Computed values

| formula | symmetry | system | lab value | method | remark | result |
|---|---|---|---|---|---|---|
| Fe2Co3Ni | Cm | - | - | DFT (PBE) | - | shortest distance from Ni to its first shell of neighbours 2.443 Å; longest distance from Ni to its first shell of neighbours 2.825 Å |
| C | R-3m | +0.5% uniaxial strain along [11-20] | unstrained C (Fd-3m): volume = 5.67 Å³/atom (diffraction) | rVV10 | - | volume 9.1 Å³ per atom |
| ordered MnTe0.5Se0.5 | R-3m, rhombohedral | - | - | DFT-LDA | - | largest spin moment on one atom 4.141 μB |
| MoS2 | - | sheet, biaxial in-plane strain ε = +2.4% | - | DFT (PBE) | - | mean distance to the nearest neighbour 2.432 Å; height between the outermost atoms 3.078 Å; shortest distance from Mo to its first shell of neighbours 2.432 Å; longest distance from Mo to its first shell of neighbours 2.432 Å |
| RuSi | P213 | on the lattice of CoSi | - | MACE-MPA-0 (machine-learned potential) | - | lowest optical phonon at the zone centre (negative if imaginary) 207.5 cm⁻¹ |
| Ti5Al2C3 MAX phase | - | - | - | DFT (PBE) | - | volume 13.3 Å³ per atom |
| HfSiO4 | P-42_1m, tetragonal | at 2.5 GPa | - | HSE06 hybrid DFT | - | computed smallest direct gap 4.872 eV |
| ordered Ge0.5Si0.5O2 | Cm, monoclinic | -2% biaxial strain parallel to (100) | - | DFT (PBE) | doubtful | hole mass (harmonic mean over directions) 4.546 m_e |
| WCr3O12 | Pm, monoclinic | +2.4% biaxial strain parallel to (001) | - | rev-vdW-DF2 | - | computed band gap 1.02 eV |
| NaTiO2 | R3m | - | - | r2SCAN meta-GGA | - | energy of formation -2.64 eV per atom |
| Na2Cd2CTe | Pmm2, orthorhombic | same cell size and shape as Na2Zn2CTe | - | DFT (PBEsol) | - | mean distance to the nearest neighbour 2.420 Å; mean distance from the Cd site to its first shell of neighbours 2.003 Å |
| cubic perovskite CsCdF3 | - | +2% biaxial strain parallel to (001) | - | DFT (PBEsol) | - | computed smallest direct gap 4.126 eV |
| In2Au2O3S3 | C2, monoclinic | -1% biaxial strain parallel to (100) | - | HSE06@PBE | - | computed band gap 1.02 eV |
| Lu2GaAlO6 | R3 | - | - | DFT (PBE) | - | static permittivity 15.6 |
| ordered PtGe0.125Si0.875 | Pm, monoclinic | - | - | DFT (PBE) | - | density of states within about 0.4 eV of the Fermi level 0.249 states/eV per atom |
| GaAl2B2N5 | Cm, monoclinic | ε = +2% along [001], all other strain components zero | - | DFT (PBEsol) | - | energy relative to the unstrained cell 4.510 meV/atom; uniaxial stress, positive in tension 8.595 GPa |
| NbWS2Se2 | P-6m2, hexagonal | at 1.5 GPa | - | PBE+D3(BJ) | - | change in volume -2.639 % |
| BaSnHfZrO6 | I-4, tetragonal | - | - | HSE06 hybrid DFT | - | computed band gap 3.70 eV |
| AuSb | - | sheet, on the lattice of InSb | - | DFT (PBE) | - | mean distance to the nearest neighbour 2.729 Å; height between the outermost atoms 2.873 Å; mean distance from the Au site to its 8 nearest neighbours 3.006 Å |
| KFe2BiAs | I4mm, tetragonal | +2.25% biaxial strain parallel to (100) | - | MACE-MPA-0 (machine-learned potential) | - | energy relative to the unstrained cell 0.807 meV/atom; mean in-plane stress, positive in tension 0.387 GPa |
| ZrNbSi2 | Pmmm, orthorhombic | at 2.5 GPa | - | WC | - | density of states within about 0.2 eV of the Fermi level 0.564 states/eV per atom |
| Hf2ZrTiO8 | P-42m, tetragonal | - | - | DFT (PBE) | - | energy of formation -3.37 eV per atom |
| MnAs | Fm-3m | - | MnAs (Pnma): volume = 16.73 Å³/atom (diffraction) | PET-OMat-S (machine-learned potential) | - | volume 17.2 Å³ per atom |
| WSSe | - | sheet | - | HSE06@PBE | doubtful | electron affinity 3.01 eV |
| PbBi4Te7 | P-3m1 | - | density = 7.94 g/cm³ (kochkarite, measured specific gravity, natural mineral), a = 4.44 Å (GeSb4Te7 type, trigonal, cell with tripled c axis) | rev-vdW-DF2 | - | density 7.732 g/cm³; mean distance to the nearest neighbour 3.142 Å; lattice constant a 4.453 Å; lattice constant c 24.22 Å; mean distance from the Pb site to its 6 nearest neighbours 3.234 Å |
| gamma-P3N5 | - | -1.2% biaxial strain parallel to (001) | - | DFT-LDA | - | energy relative to the unstrained cell 5.084 meV/atom; mean in-plane stress, positive in tension -7.340 GPa |
| HfSnO4 | Cmmm | - | - | r2SCAN meta-GGA | - | computed band gap 2.79 eV |
| ScBiAl2O6 | R3, rhombohedral | [0001] axis strained uniaxially by +0.8% | - | DFT (PBE) | - | lattice constant a 5.267 Å; lattice constant c 13.47 Å; density 6.216 g/cm³; mean distance to the nearest neighbour 1.973 Å; shortest distance from Al to its first shell of neighbours 1.886 Å; longest distance from Al to its first shell of neighbours 2.010 Å |
| Sr2HfNbO6 | P4/mmm, tetragonal | - | - | DFT (PBEsol) | - | lowest optical phonon at the zone centre (negative if imaginary) 43.47 cm⁻¹ |
| ordered Sn2.25Si0.75O4 | C222, orthorhombic | - | - | DFT (PBEsol) | - | hole mass (harmonic mean over directions) 1.540 m_e |
| Sr2ZrPbS6 | P-3m1, trigonal | at 4.5 GPa | - | r2SCAN meta-GGA | - | density of states within about 0.2 eV of the Fermi level 0.140 states/eV per atom |
| PtAg2NiSi4 | Pm, monoclinic | - | - | DFT-LDA | - | density of states within about 0.2 eV of the Fermi level 0.308 states/eV per atom |